DFT results

Task: estimate the rev-vdW-DF2 result for SrGeF6 (Fm-3m, #225) (+2.4% biaxial strain in the (111) plane).
Answer: mean atomic volume 19 Å^3/atom

Task: estimate the mBEEF result for RbCa3ZnPAs2 (Pmm2).
Answer: mean atomic volume 32 Å^3/atom

Task: estimate the PET-OMAD-S (machine-learned potential) result for Cs3AgBr4 (Pm-3m).
Answer: mean atomic volume 41 Å^3/atom

Task: estimate the PBEsol result for MgSiAs2 (Pna2_1, #33).
Answer: mean atomic volume 23 Å^3/atom

Task: estimate the MS-B86bl result for anti-ReO3 Cu3N.
Answer: mean atomic volume 14 Å^3/atom
Experiment gives it a volume of 13.87 Å³/atom (diffraction).

Task: estimate the r2SCAN result for AgRbH2I4 (I222, #23).
Answer: mean atomic volume 35 Å^3/atom

Task: estimate the revTPSS result for ZnCd2SeTe2 (P3m1, #156).
Answer: mean atomic volume 31 Å^3/atom

Q: What does PBEsol give for SnCu2Te3 (Imm2, #44) (-1.6% biaxial strain in the (001) plane)?
A: The mean atomic volume is 28 Å^3/atom.

Task: estimate the optPBE-vdW result for V2Hf2CN3 (Cmmm, #65).
Answer: mean atomic volume 11 Å^3/atom

Q: What does PET-OMat-S (machine-learned potential) give for SnCoLa3 (Pm-3m, #221)?
A: The mean atomic volume is 30 Å^3/atom.

Q: What does LDA give for ordered Mg0.25Cd0.25Zn0.5Te0.25Se0.75 (Cm, #8)?
A: The mean atomic volume is 26 Å^3/atom.

Q: What does HSE06 give for CdHfN2 (R-3m)?
A: The mean atomic volume is 13 Å^3/atom.

Q: What does PBEsol give for SiSnO4 (P21/c)?
A: The mean atomic volume is 10 Å^3/atom.

Q: What does PBEsol give for ordered In0.2Al0.8N (Imm2, #44)?
A: The mean atomic volume is 11 Å^3/atom.

Task: estimate the PET-MAD-S 1.6+D3(BJ) (machine-learned potential) result for SbClBr2 (P1).
Answer: mean atomic volume 34 Å^3/atom

Task: estimate the PET-OMAD-S (machine-learned potential) result for LiAgTe (P-6m2).
Answer: mean atomic volume 25 Å^3/atom

Task: estimate the PET-OMat-S (machine-learned potential) result for GaRbBr3 (C2/m, #12).
Answer: mean atomic volume 40 Å^3/atom

Q: What does PET-OMAD-S (machine-learned potential) give for Cd3SnTe4 (I-42m, #121)?
A: The mean atomic volume is 37 Å^3/atom.

Q: What does PBEsol give for BiHgOTe (C2, #5)?
A: The mean atomic volume is 23 Å^3/atom.

Q: What does PBEsol give for BiLi2Rb4Sb (Amm2, #38) (-1.5% uniaxial strain along [001])?
A: The mean atomic volume is 39 Å^3/atom.

Task: estimate the PET-MAD-S 1.6 (machine-learned potential) result for ReB3 (R-3m, #166).
Answer: mean atomic volume 9 Å^3/atom

Q: What does LDA give for InCoRuSc (F-43m, #216)?
A: The mean atomic volume is 15 Å^3/atom.

Task: estimate the SCAN+rVV10 result for GaTlSSe (P6_3mc, #186) (+2.4% biaxial strain in the (0001) plane).
Answer: mean atomic volume 26 Å^3/atom

Task: estimate the r2SCAN+SOC result for ZnTe (P3m1, #156).
Answer: mean atomic volume 29 Å^3/atom
In the lab, ZnTe (F-43m) shows a volume of 28.08 Å³/atom (diffraction).

Task: estimate the PET-OMAD-S (machine-learned potential) result for Ca2In3Sn (Cm).
Answer: mean atomic volume 27 Å^3/atom

Q: What does HSE06 give for θ-MnN (+1.5% uniaxial strain along [110])?
A: The mean atomic volume is 9 Å^3/atom.

Task: estimate the BEEF-vdW result for MnP-type NiSi (Pnma, #62) (+1.5% biaxial strain in the (001) plane).
Answer: mean atomic volume 12 Å^3/atom
Experiment gives unstrained NiSi (Pnma) a volume of 12.10 Å³/atom (diffraction).

Task: estimate the r2SCAN result for Pb2SnTa3Se6 (P-62m, #189).
Answer: mean atomic volume 24 Å^3/atom

Task: estimate the PBEsol+D3(BJ) result for ZnNaAs (P-6m2, #187).
Answer: mean atomic volume 21 Å^3/atom

Task: estimate the GFN1-xTB (tight binding) result for Al4BAs5 (R3m, #160).
Answer: mean atomic volume 20 Å^3/atom

Q: What does PET-OMat-S+D3(BJ) (machine-learned potential) give for Ga2O3 (Pbcn) (-1% biaxial strain in the (100) plane)?
A: The mean atomic volume is 10 Å^3/atom.
In experiments on unstrained Ga2O3 (C2/m), the volume is 10.44 Å³/atom (273 K, diffraction).

Task: estimate the r2SCAN result for Tl2AgNaS2Se2 (C2, #5).
Answer: mean atomic volume 29 Å^3/atom